## Co1 Ru3 Si4 (Pm)
PET-OMat-S (machine-learned potential) results
volume: 13.2 Å³ per atom

## α-CsPbBr₃, +1.6% uniaxial strain along [111]
GW (G0W0 from LDA) results
calculated energy gap: 2.69 eV

## Al1 Ga1 N1 Sb1 (Pmm2)
DFT (PBE) results
density ρ: 5.091 g/cm³
average nearest-neighbor distance ⟨dNN⟩: 2.160 Å
cell parameter a: 3.293 Å
b: 4.027 Å
c: 5.718 Å
average Sb-site bond length (4 nearest neighbors): 2.723 Å

## O6 Pb2 Ti1 Zr1 (Pmm2)
MACE-MPA-0 (machine-learned potential) results
remark: doubtful: it relaxed to a cell whose proportions differ from the given one's by over 8%
G_Hill: 24.02 GPa
Young's modulus (Voigt–Reuss–Hill average): 64.02 GPa
Poisson's ratio νH in the Hill approximation: 0.333
longitudinal wave velocity of the polycrystalline aggregate: 3.615 km/s
transverse wave speed cT in a polycrystalline solid: 1.811 km/s
Debye temperature ΘD from the average sound velocity: 246.8 K
measured: PbZr0.5Ti0.5O3 (alloy): shear modulus 30 GPa (ceramic, sample possibly porous)

## As2 W1 (I4/mmm)
DFT (PBE) results
softest optical mode frequency at q = 0 (negative if unstable): 108.7 cm-1

## Al2 As3 Ga1 In1 P1 (Pm)
HSE06@PBE results
calculated energy gap: 1.82 eV

## Ge1 Sb4 Sn1 Te8, isolated sheet, +1.6% uniaxial strain in its plane, at right angles to a shortest lattice vector
DFT (PBE) results
in-plane strain perpendicular to the loading direction: -0.405 %

## La1 Mn1 Si1 (P4/nmm), no spin
DFT (PBEsol) results
cell parameter a: 4.155 Å
c: 6.783 Å
density ρ: 6.295 g/cm³
average nearest-neighbor distance ⟨dNN⟩: 2.553 Å
measured: La1 Mn1 Si1 (P4/nmm): a = 4.181 Å

## O3 Sc2 (R3̄c), at 2 GPa
DFT (PBEsol) results
remark: doubtful
hole effective mass (harmonic mean over directions): 1.328 m_0

## YScTa2O8 (C2), +0.5% biaxial strain in the (001) plane
DFT (PBE) results
cell parameter a: 6.927 Å
b: 10.94 Å
c: 5.024 Å
density ρ: 7.210 g/cm³
average nearest-neighbor distance ⟨dNN⟩: 1.967 Å
shortest O–neighbor distance in the first coordination shell: 1.886 Å

## Ge2 Sc2 Te5 (P3̄m1), -3.6% uniaxial strain along [0001]
GLLB-SC results
conduction-band effective mass: 0.38 m_0

## CdZn2O3 (Imm2), +1.5% biaxial strain in the (001) plane
PET-MAD-S 1.6 (machine-learned potential) results
remark: without LO-TO splitting
highest optical phonon frequency at Γ: 538 cm-1